DFT results

## trigonal Se
DFT-LDA results
remark: doubtful: it relaxed to a cell whose proportions differ from the given one's by over 8%
V/N: 23 Å³ per atom
expt.: volume 27.26 Å³/atom (diffraction)

## CaRhO3 (Cmcm, #63)
DFT (r2SCAN) results
V/N: 11 Å³ per atom

## Pd5Ni (P-62m, #189)
hybrid DFT (HSE06) results
V/N: 15 Å³ per atom

## CoNi2Cu2Al5 (P4mm)
hybrid DFT (HSE06) results
V/N: 12 Å³ per atom

## AsS2 (P21)
rev-vdW-DF2 results
V/N: 22 Å³ per atom

## Ag7Pt (C2/m, #12)
EAM (force field) results
V/N: 17 Å³ per atom

## Ti4Se3S (C2)
Hartree-Fock results
V/N: 23 Å³ per atom

## β-cristobalite SiO2 (I-42d), -1.2% biaxial strain in the (100) plane
hybrid DFT (HSE06) results
V/N: 15 Å³ per atom
expt.: unstrained SiO2 (P3221): volume 12.55 Å³/atom (diffraction)

## TlSe-type In0.5Ga0.5Se (I4/mcm, #140), under an applied pressure of 2 GPa
r²SCAN+D3(BJ) results
V/N: 24 Å³ per atom

## Cu2HgSnTe4 (I-4, #82)
PET-MAD-S 1.6 (machine-learned potential) results
V/N: 30 Å³ per atom

## Sn2BiNbO6 (R3, #146), +1.5% uniaxial strain parallel to [11-20]
r²SCAN+rVV10 results
V/N: 18 Å³ per atom

## GeSn6C (R3m, #160), under an applied pressure of 2 GPa
DFT (PBEsol) results
V/N: 28 Å³ per atom

## Na7Ag5Sb4O16 (P2)
SevenNet-l3i5 (machine-learned potential) results
V/N: 14 Å³ per atom

## ScInSn (Cmcm, #63)
PET-MAD-S 1.6 (machine-learned potential) results
V/N: 23 Å³ per atom

## ordered RbAlSe1.5S0.5 (Pm, #6)
DFT (PBEsol) results
V/N: 34 Å³ per atom

## CdMg2ZnS4 (P3m1)
SevenNet-l3i5 (machine-learned potential) results
V/N: 23 Å³ per atom

## La2FeIr4Si3 (P-4m2, #115)
DFT (r2SCAN) results
remark: not the ground state
V/N: 18 Å³ per atom

## TaRhNi2 (P4/mmm, #123)
DFT (r2SCAN) results
V/N: 13 Å³ per atom

## W3Mo4 (Fmm2, #42), +1.6% uniaxial strain parallel to [001]
DFT (PBEsol) results
V/N: 16 Å³ per atom

## C8H10N2O6 (P1, #1), under an applied pressure of 4.5 GPa
PET-MAD-S 1.6+D3(BJ) (machine-learned potential) results
V/N: 7 Å³ per atom
expt.: C8H10N2O6 (P1) at ambient pressure: volume 9.63 Å³/atom (293 K, diffraction)

## Pd2AuTe6 (P-31m), +2.4% biaxial strain in the (0001) plane
r²SCAN+rVV10 results
V/N: 25 Å³ per atom

## TaMoRu2Ni2Si6 (Cm, #8)
DFT (PBEsol) results
V/N: 15 Å³ per atom

## anti-Ruddlesden–Popper Ca4Bi2O, +0.5% uniaxial strain parallel to [100]
DFT (r2SCAN) results
V/N: 27 Å³ per atom

## Mg4Zn3O7 (R-3m, #166), under an applied pressure of 8 GPa
rigid-ion Morse (force field) results
V/N: 9 Å³ per atom

## NaAg3HfTe4 (P-43m)
SevenNet-0 (machine-learned potential) results
V/N: 33 Å³ per atom

## C10H2F2O2S2 (C2/c, #15)
rVV10 results
V/N: 13 Å³ per atom

## AgBi2F8 (C2/m, #12), under an applied pressure of 20 GPa
DFT (r2SCAN) results
V/N: 11 Å³ per atom

## YVS4 (I41/a, #88)
DFT (r2SCAN) results
V/N: 22 Å³ per atom

## TaW6Mo (P4/mmm, #123)
hybrid DFT (HSE06) results
V/N: 16 Å³ per atom

## CaAuCd3 (I4mm, #107)
DFT (PBEsol) results
V/N: 23 Å³ per atom

## Ba2ZnGa (Imm2, #44)
DFT-LDA results
V/N: 28 Å³ per atom

## Ba2Au2Zn (C2/m, #12), biaxially strained by +0.8% in the (001) plane
HSE03 results
V/N: 31 Å³ per atom